Task: estimate the PBE+D3(BJ) result for HfS2 [P63mc].
Answer: volume 22 Å³ per atom

Q: What does PET-OMAD-S+D3(BJ) (machine-learned potential) give for β-Si3N4?
A: The formation energy is -1.3 eV per atom.
In experiments on Si3N4 (P63/m), the formation enthalpy is -828 kJ/mol (powder, 298.15 K, fluorine combustion calorimetry).

Task: estimate the PBEsol result for AlMn3Ir4 [Im-3m] (remark: without LO-TO splitting).
Answer: highest zone-center phonon 320 cm⁻¹

Task: estimate the WC result for Al3Co [Pm-3m] (+2.4% uniaxial strain along [111]).
Answer: density of states within about 0.2 eV of the Fermi level 0.382 states/eV per atom

Q: What does LDA give for Al6SbAs5 [P3m1]?
A: The formation energy is -0.4 eV per atom.

Task: estimate the PBEsol result for Sn [P63/mmc] (-0.8% biaxial strain in the (11-20) plane).
Answer: lattice constant a 4.599 Å, lattice constant c 14.98 Å, density 5.708 g/cm³, mean distance to the nearest neighbour 2.812 Å, shortest distance from Sn to its first shell of neighbours 2.809 Å and longest distance from Sn to its first shell of neighbours 2.832 Å
In the lab, unstrained Sn (white (β), I41/amd) shows a density of 7.28 g/cm³ (298 K).

Task: estimate the PBEsol result for Na3SbTe4 [Pm-3m] (remark: doubtful).
Answer: density of states within about 0.2 eV of the Fermi level 0.786 states/eV per atom

Task: estimate the PBE result for ordered RuGe0.25Si0.75 [R3] (-0.75% uniaxial strain along [0001]).
Answer: mean transverse strain 0.179 %